TlHCl in No. 139 / GGA-PBEsol / theoretical E_g 3.26 eV
Sr3InO in No. 221, biaxially strained by +1% in the (001) plane / HSE03 / theoretical E_g 0.00 eV
SiGe in No. 12 / HSE / theoretical E_g 1.07 eV; vs measured: Si0.5Ge0.5 (alloy, amorphous): optical gap = 1.43 eV (film, hydrogenated a-Si,Ge:H, about 50 at.% Ge, magnetron sputtered, Tauc plot)
MgZn7S7Se in P3m1 / HSE / theoretical E_g 2.95 eV
Mg3PBr3 in No. 6, keeping the Mg3PCl3 lattice / HSE03 / theoretical E_g 2.69 eV
CaMg3Ge8 in No. 166 / HSE / theoretical E_g 0.00 eV
GeSiC2 in No. 187, 4.5 GPa / DD-RSH-CAM / theoretical E_g 1.84 eV
KLu2NbO6 in No. 12 / HSE / theoretical E_g 5.09 eV
Ba2Cu2Cd2S5 in No. 12, -1% strain applied along the [001] axis / HSE / theoretical E_g 2.19 eV; vs measured: unstrained Ba2Cu2Cd2S5 (C2/m): band gap = 2.21 eV (UV-vis diffuse reflectance)
Ta2WTi in No. 225, keeping the Ta2WCu lattice / HSE / theoretical E_g 0.00 eV
ZrNi2Si2 in No. 139 / OFR2 / theoretical E_g 0.00 eV
inverse spinel dimagnesium titanate in No. 74 / r²SCAN / theoretical E_g 3.12 eV
CdAl4P4S in No. 160 / HSE / theoretical E_g 2.45 eV
TiMnCoSn in No. 216, biaxially strained by +3% in the (001) plane / LAK / theoretical E_g 0.24 eV
anhydrous magnesium sulfate in No. 216 / r²SCAN / theoretical E_g 6.08 eV
Bi3SbSe2Te4 in R3m / DD-r²SCANH / theoretical E_g 0.85 eV
Ti2CoN in No. 63 / HSE / theoretical E_g 0.00 eV
RbCaSbI6 in No. 149, biaxially strained by +0.75% in the (0001) plane / HSE / theoretical E_g 3.25 eV
MgIn2SnO6 in No. 146, uniaxial strain ∥ [1-100]: +1%, transverse dimensions constant / AM05 / theoretical E_g 1.72 eV
HfTa2NbC4 in Pmmm, on the lattice of VTa2NbC4 / HSE / theoretical E_g 0.00 eV
ZnTlAlSe3Te in No. 1 / r²SCAN / theoretical E_g 0.90 eV
Ca2GeTe3 in P-3m1 / mTASK / theoretical E_g 2.43 eV
AgAuSrSnCl6 in No. 146 / HSE / theoretical E_g 3.70 eV
LaPt2ZnAg in F222 / r²SCAN+D3(BJ) / theoretical E_g 0.00 eV
Al3NAs2 in No. 44 / HLE17 / theoretical E_g 0.40 eV
HfW3C2As2 in No. 156 / GGA-PBEsol / theoretical E_g 0.00 eV
Ag2HgGeSe3Te in No. 8 / r²SCAN / theoretical E_g 0.00 eV
Sr2CdI6 in P-31m / B1WC / theoretical E_g 3.52 eV
V2Ru5Ir in No. 38 / r²SCAN+D3(BJ)-ATM / theoretical E_g 0.00 eV
NaAgPtCl6 in No. 149 / r²SCAN+rVV10 / theoretical E_g 1.09 eV
KTlO2 in No. 164 / DFT-LDA / theoretical E_g 0.87 eV
NbVO5 in No. 40, biaxially strained by +2.4% in the (001) plane / DD-PBE0 / theoretical E_g 4.56 eV